Crystal  Space group  Method  Average volume per atom [Å³ per atom]  experiment
tetragonal Sc2GaAlC  P4/mmm  r2SCAN meta-GGA  16.0  -
tetragonal HfTa2Al2  P4/mbm  r2SCAN meta-GGA  17.6  -
Zn2V3O8  P63mc  r²SCAN+U  10.5  -
tetragonal ZrRh4Zn2Si  P4/mmm  r2SCAN meta-GGA  14.0  -
orthorhombic HfIn2  Cmmm  r2SCAN meta-GGA  21.8  -
shannonite (dilead oxide carbonate)  -  r2SCAN meta-GGA  16.1  volume = 15.43 Å³/atom (diffraction)
MgAgAu  Imm2  r2SCAN meta-GGA  17.6  -
orthorhombic HoPtGe2  Immm  r2SCAN meta-GGA  19.1  volume = 19.27 Å³/atom (diffraction)
rhombohedral Au2GaBi  R-3m  r2SCAN meta-GGA  21.7  -
BaGa4  I4/mmm  r2SCAN meta-GGA  22.4  volume = 22.48 Å³/atom (diffraction)
tetragonal Rh2CoGa  P4/mmm  r2SCAN meta-GGA  13.3  -
hexagonal LaZn3P3  P63/m  r2SCAN meta-GGA  22.5  -